an optimally tuned hybrid with spin-orbit coupling gives Ag3CuS2 in I41/amd (on the r2SCAN structure) a calculated band-gap energy of 0.95 eV. When it is measured, the band gap is 1.05 eV (tetragonal, 298 K, direct, approximate value).
DFT (PBE) gives SnBaS2 in P21/c a unit-cell edge length a of 6.175 Å, a length of lattice vector b of 12.501 Å and a β of 94.84 deg. Experimentally, it has a = 6.092, b = 12.162, c = 6.246 Å (monoclinic, P21/c setting, powder XRD, on the paper's own axes).
DFT (PBEsol) gives half-Heusler SnPtMn a unit-cell edge length a of 6.119 Å. Measurements on it find a = 6.263 Å (diffraction).
RPBE gives rock-salt LaTe in Fm-3m an E_form of -1.56 eV per atom. In the lab, it shows a formation enthalpy of -279.2 kJ/mol (298 K, Knudsen effusion mass spectrometry).
r2SCAN+D3 gives K2MgC2O6 in R-3m an elastic tensor component C33 of 68.2 GPa, an elastic tensor component C44 of 8.6 GPa and an elastic tensor component C66 of 65.5 GPa.
HSE06 hybrid DFT gives Mn3B4 in Immm a volume per atom of 9.0 A^3/atom. When it is measured, the volume is 8.24 Å³/atom (diffraction).
revPBE+D3 predicts that orthorhombic GaLaO3 in Pnma (remark: of the electrons alone, at long wavelengths) has a RI of 2.24 and an optical birefringence of 0.0321.
HSE06 hybrid DFT predicts that orthopyroxene MnGeO3 (remark: in its own antiferromagnetic order) has a net spin moment of 0.00 μB/atom.
r2SCAN meta-GGA gives BaCrO4 in Pnma an E_form of -2.58 eV per atom. Measurements on BaCrO4 (Pnma) find a formation enthalpy of -1428 kJ/mol (298 K).
DFT (PBE) gives K4Nb2S11 in Pca21 an E_form of -0.93 eV per atom.
vdW-DF2 gives Au3Y in Pmmn an E_form of -0.82 eV per atom.
OFR2 gives D88 Zr5Si3 a unit-cell edge length a of 7.965 Å and a lattice parameter c of 5.552 Å. In the lab, it shows a = 7.87, c = 5.547 Å (Mn5Si3 type).
DFT (PBEsol) predicts that MoI2 in Cmce has a calculated band-gap energy of 1.71 eV.
revPBE+D3 gives enargite-type Cu3PS4 a volume per atom of 16.5 A^3/atom. As measured, Cu3PS4 (Pmn21) has a volume of 17.52 Å³/atom (diffraction).
r2SCAN+D4 predicts that vuorelainenite (V2MnO4) has an E_form of -2.53 eV per atom.
HSE06 hybrid DFT gives Tl4PbTe3 in I4/mcm (on the r2SCAN+rVV10 structure) a calculated minimum direct energy gap of 0.37 eV. As measured, it has a band gap of 0.19 eV (tetragonal, single crystal, ellipsometry / UV-vis diffuse reflectance).
DFT (PBE) predicts that CaF2 in Fm-3m has a static k value of 8.7. When CaF2 (Fm-3m) is measured, the static permittivity is 6.81 (cubic, single crystal, 300 K).
r2SCAN+D4 gives reedmergnerite (NaSi3BO8) a unit-cell edge length a of 6.801 Å, a length of lattice vector b of 7.163 Å, a lattice parameter c of 7.416 Å, an interaxial angle alpha of 115.62 deg, a β of 100.59 deg and an angle between the a and b axes of 106.98 deg. When it is measured, a = 7.839, b = 12.373, c = 6.807 Å (triclinic feldspar, B ordered in T1o, single crystal, 300 K, C-1 setting, single-crystal X-ray diffraction, on the paper's own axes).
vdW-DF2 gives monazite LaPO4 a compression modulus of 103 GPa. In the lab, LaPO4 (P21/c) shows a bulk modulus of 117 GPa (polycrystal).
HSEsol gives tetragonal LaOCl an E_form of -3.41 eV per atom. Experiment gives it a formation enthalpy of -243.8 kcal/mol (298 K).
HSE06, corrected for spin-orbit coupling gives Ba2YInTe5 in Cmc21 a calculated minimum direct energy gap of 1.20 eV. Measurements on it find a band gap of 1.36 eV (powder, diffuse reflectance).
optB88-vdW predicts that ThOS in P4/nmm has a volume per atom of 17.9 A^3/atom. As measured, it has a volume of 17.62 Å³/atom (100 K, diffraction).
vdW-DF2 predicts that EuF3 in Pnma has a unit-cell edge length a of 6.780 Å, a length of lattice vector b of 7.198 Å and a lattice parameter c of 4.502 Å. When it is measured, a = 6.623, b = 7.018, c = 4.396 Å (293 K, X-ray diffraction, on the paper's own axes).
rev-vdW-DF2 predicts that V2NaO4 in C2/c has a unit-cell edge length a of 11.930 Å, a length of lattice vector b of 5.603 Å, a lattice parameter c of 4.886 Å and a β of 105.92 deg.
BLYP gives ferroelectric TaLiO3 in R3c a volume per atom of 11.1 A^3/atom. Measurements on it find a volume of 10.57 Å³/atom (293 K, diffraction).
optB88-vdW predicts that pyrite-type MnTe2 has an E_form of -0.12 eV per atom. Measurements on MnTe2 (Pa-3) find a formation enthalpy of -123.4 kJ/mol, or -0.4263 eV/atom (cubic, 298 K).
vdW-DF-cx predicts that perovskite TiYO3 has a unit-cell edge length a of 5.663 Å, a length of lattice vector b of 7.592 Å and a lattice parameter c of 5.282 Å. In the lab, TiYO3 (Pnma) shows a = 5.679 Å (293 K, diffraction, on the paper's own axes).
r2SCAN+U gives monoclinic CuF2 a volume per atom of 11.4 A^3/atom. When it is measured, the volume is 11.45 Å³/atom (diffraction).
r2SCAN+D4 predicts that pyrite-type MnSe2 in Pa-3 (remark: in its own antiferromagnetic order) has a net spin moment of 0.00 μB/atom. Experiment gives MnSe2 (P-3m1) a saturation moment per atom of 1.3 μB (monolayer, film, approximate, MBE-grown on GaSe-seeded GaAs).
MS2 gives Sn2Mn in I4/mcm a Mn spin magnetic moment ms of 2.84 μB. Experiment gives it an ordered moment of 2.33 μB (for Mn, neutron diffraction).
HSEsol gives wurtzite CdSe an elastic tensor component C33 of 87.7 GPa, an elastic tensor component C44 of 14.3 GPa and an elastic tensor component C66 of 16.2 GPa. In the lab, it shows a C33 of 84.51 GPa (wurtzite, single crystal, 298 K, adiabatic), a C44 of 13.17 GPa (single crystal, 298 K) and a C66 of 14.45 GPa (single crystal, 298 K).
AM05 gives Bi2Cs3Br9 in P-3m1 an E_form of -1.24 eV per atom.